Compound, Symmetry, Functional, Result, measured
perovskite samarium scandate, -, revTPSS, unit-cell parameter a 5.782 angstrom; unit-cell edge length b 7.974 angstrom; lattice parameter c 5.522 angstrom, "a = 5.758, b = 7.975, c = 5.531 Å (diffraction, on the paper's own axes)"
Li2In2SiS6, Cc, DFT (r2SCAN), formation enthalpy -1.04 eV atom⁻¹, -
B1 cerium nitride, -, DFT (LDA), unit-cell parameter a 4.960 angstrom, a = 5.011 Å (NaCl type)
BiSeI, Pnma, PBE+D3, formation enthalpy -0.43 eV atom⁻¹, "formation enthalpy = -0.3538 eV/atom (powder, 298 K, EMF with an ionic-liquid electrolyte)"
rock-salt RbCl, Fm-3m, DFT (r2SCAN), P-wave velocity 3.17 km s⁻¹; transverse sound velocity 1.73 km s⁻¹; θD 166 K, "longitudinal speed of sound = 3.08 km/s (298 K), transverse speed of sound = 1.65 km/s (298 K), Debye temperature = 161 K (NaCl structure, 298 K, from Debye-Waller factors, X-ray/neutron diffraction or Mossbauer)"
WOCl4, I4, MS2, computed minimum direct energy gap 2.28 eV, -
chalcopyrite copper gallium diselenide, -, DFT (PBEsol), isotropic modulus of rigidity 30.9 GPa; Young's modulus of a randomly oriented polycrystal 81.0 GPa; aggregate Poisson's ratio 0.310; elastic tensor component C11 96.8 GPa; elastic tensor component C12 58.1 GPa; elastic tensor component C13 58.1 GPa, -
La3CuO2S3, Pnma, r2SCAN+D4, formation enthalpy -2.73 eV atom⁻¹, -
BiCdO2Cl, P21/m, DFT (LDA), computed bandgap 3.06 eV, -
CoSb2O6, P42/mnm, r2SCAN+D4, average volume per atom 11.2 A^3/atom, volume = 11.14 Å³/atom (diffraction)
full-Heusler Ni2VSn, -, DFT (PBEsol), μ_spin(V) 0.86 μ_B, -
Ga2SnGeS6, Fdd2, rVV10, unit-cell parameter a 7.312 angstrom; unit-cell edge length b 45.764 angstrom; lattice parameter c 11.663 angstrom, "a = 7.229, b = 45.366, c = 11.607 Å (298 K, diffraction, on the paper's own axes)"